CaBeSi(10-10) surface in No. 194 / DFT-r2SCAN / work function φ 3.5 eV
Sr3PO4N in No. 42 / an estimate of Eu²⁺'s light (r2SCAN+U ΔSCF and a learned potential's force constants, scaled to measurement) / estimated energy of the Eu(II) 5d → 4f emission transition 1.99 eV
SrZrTeO6 in P312 / r2SCAN+rVV10 / formation energy -2.6 eV atom⁻¹
Sn2WO5 in No. 12 / r2SCAN+rVV10 / formation energy -1.8 eV atom⁻¹
Cd2(SO3)(SO4) in No. 6 / DFT-r2SCAN / volume 13 A^3/atom
Ru2VSi in Fm-3m / DFT-PBE / formation energy -0.6 eV atom⁻¹
F at a three-coordinated site next to Sr in the polar phase of HfO2 (Δμ(O) = −2 eV) / VASP (PBEsol, Makov-Payne) (remark: Fermi level 2 eV below the conduction edge) / E^f -0.325 eV
CaBe2(PO4)2 in No. 14 / DFT-r2SCAN / volume 11 A^3/atom; vs measured: volume 10.93 Å³/atom (diffraction)
VV⁰ in strained 3C-SiC (3 side C atoms, ε = (+0.8, +0.8, +2)%) / our DFT code (PBE) / ZPL 1.109 eV / Huang-Rhys (HR) factor S 0.964 / z-axis Stark dipole moment -5.41 D
Mg2Pt(110) surface in No. 140 / DFT-r2SCAN / specific surface energy 1.1 J m⁻²
SmOs2B2 in No. 70 / DFT-r2SCAN / volume 15 A^3/atom
KInO2 in No. 166 / DFT-r2SCAN / density 5.33 g cm⁻³ / decomposition energy ΔE_d (compound minus competing phases) -117 meV/atom / cohesive energy E_c 4.05 eV atom⁻¹
Bi5SbO8(PO4)2 in No. 3 / DFT-HSE06 / calculated direct band gap 2.40 eV
Y2Ni2Sn in No. 71 / DFT-r2SCAN / formation energy -0.6 eV atom⁻¹
tetragonal platinous sulfide(102) surface / r2SCAN+rVV10 (remark: may be polar) / specific surface energy 1.4 J m⁻²
PaC in Pmmm, (001) surface / r2SCAN+rVV10 / specific surface energy 1.2 J m⁻²
inverse spinel magnesium orthostannate in No. 74 / r2SCAN+rVV10 / energy gain upon hole self-trapping 0.80 eV / hole polaron level above the VBM 2.01 eV
AlMo6S8 in P1 / DFT-r2SCAN / density 5.20 g cm⁻³ / decomposition energy ΔE_d (compound minus competing phases) 27 meV/atom / cohesive energy E_c 4.91 eV atom⁻¹ / density of states at the Fermi energy 0.51 per eV per atom
PaReO6 in No. 227 / DFT-r2SCAN / density 7.10 g cm⁻³ / cohesive energy E_c 6.45 eV atom⁻¹
Ni4Sb in No. 12 / DFT-r2SCAN (remark: the magnetic order is undecided) / net spin moment 0.1 μ_B/atom
CsSb2F7 in C2/c / DFT-r2SCAN / density 4.62 g cm⁻³ / decomposition energy ΔE_d (compound minus competing phases) -9 meV/atom / cohesive energy E_c 3.85 eV atom⁻¹
LaCuAl3 in No. 107 / DFT-r2SCAN / volume 20 A^3/atom
Sm3Co2In4 in P-6 / DFT-r2SCAN (remark: 4f moments left out) / net spin moment 0.0 μ_B/atom
HO–Si–Si–CH3 dimers at +1.5% strain / DFT-PBE / destabilization energy from strain and crowding 0.11 eV per dimer / IP 3.93 eV